Computed values

Compound  Space group  Case  Method  Remark  Result  lab value
hexagonal AgAuO4Sc2  P-6m2  -  MACE-MPA-0 (machine-learned potential)  -  formation energy per atom -2.36 eV per atom  -
monoclinic AlCu2InO4  C2/m  -1% strain applied along the [100] axis  DFT (PBEsol)  -  computed Eg (direct) 1.219 eV  -
orthorhombic CoCu4O3  Ima2  -  PBE+U  -  formation energy per atom -0.61 eV per atom  -
monoclinic Cs2LaLuS4  C2/m  -  DFT (PBE)  -  cell volume per atom 30.6 Å³/atom  -
Sb  Pm-3m  -  DFT (PBEsol)  -  cell volume per atom 28.7 Å³/atom  volume 31.55 Å³/atom (diffraction)
monoclinic Co2Fe  C2/m  (001)-plane biaxial strain: +3%, cell clamped out of plane  MEAM (force field)  -  strain energy Es 25.37 meV per atom; average in-plane normal stress (+ tensile, − compressive) 10.98 GPa  -
tetragonal HgS2Zn  P-4m2  -  PBEsol+D3(BJ)  -  lowest zone-center optical phonon frequency (negative if imaginary) 41.43 cm⁻¹  -
monoclinic CdMgO4Zn2  Pm  (001)-plane biaxial strain: +1.6%, cell clamped out of plane  DFT (PBE)  -  hole effective mass mh* harmonically averaged over directions 0.514 mₑ; strain energy Es 4.962 meV per atom; average in-plane normal stress (+ tensile, − compressive) 3.774 GPa  -
rhombohedral C2NbTa  R-3m  -  PET-OMat-S (machine-learned potential)  -  formation energy per atom -0.59 eV per atom  -
GeGa2Te4  I-4m2  -  DFT (PBEsol)  -  cell volume per atom 26.5 Å³/atom  -
tetragonal O5SnW  I4mm  under an applied pressure of 20 GPa  HSE06@PBE  -  computed band gap Eg 1.69 eV  -
orthorhombic CGe3Si3Sn  Amm2  +2% strain along [010], no Poisson relaxation  DFT (PBE)  -  average DOS within approximately ±0.2 eV of the Fermi level 0.260 states/eV per atom; strain energy Es 3.064 meV per atom; σ (uniaxial, tension positive) 2.436 GPa  -
TiNbAlC  P-3m1  +1.2% uniaxial strain along [0001]  PET-OMAD-S (machine-learned potential)  -  strain energy Es 1.317 meV per atom; σ (uniaxial, tension positive) 2.623 GPa  -
orthorhombic In2STe  Ima2  -  PET-OMat-S (machine-learned potential)  without LO-TO splitting  top zone-centre optical mode 283 cm⁻¹  -
monoclinic As2In7P5  C2  ordering with C2 symmetry, 48% of pairs unlike  DFT (r2SCAN)  -  electron band mass 0.05 mₑ  -
hexagonal Au2CuLiSe2  P-6m2  -  PET-OMAD-S (machine-learned potential)  -  cell volume per atom 16.4 Å³/atom  -
WNb2C3  P-3m1  +1% biaxial strain in the (0001) plane  DFT (PBE)  -  εzz (z normal to the (0001) plane) -0.762 %  -
monoclinic Mo3W  P2/m  (001)-plane biaxial strain: +3%  BLYP  -  average DOS within approximately ±0.2 eV of the Fermi level 0.626 states/eV per atom  -
hexagonal HfN2Ti  P-6m2  +0.75% [11-20]/[1-100] shear strain  DFT (PBEsol)  -  average DOS within approximately ±0.2 eV of the Fermi level 0.273 states/eV per atom; strain energy Es 0.347 meV per atom; shear stress 1.442 GPa  -
rhombohedral Li9NP2  R-3m  (10-10)-plane biaxial strain: +3%  HSE06@PBE  -  computed Eg (direct) 2.008 eV  -
SnSi3O8  C2  -  hybrid DFT (HSE06)  -  computed Eg (direct) 5.270 eV  -
orthorhombic AlGa2P3  Imm2  -  GFN1-xTB (tight binding)  -  cell volume per atom 22.1 Å³/atom  -
CuAu-ordered GaInSb2  -  (110)-plane biaxial strain: -3%  PET-MAD-S 1.6 (machine-learned potential)  -  strain energy Es 12.54 meV per atom; average in-plane normal stress (+ tensile, − compressive) -2.150 GPa  -
rhombohedral Cd5S4Te  R-3m  -  LAK  -  computed band gap Eg 0.00 eV  CdS0.8Te0.2 (alloy, wurtzite, P63mc): optical gap 2.0 eV (film, direct allowed transition, optical transmission)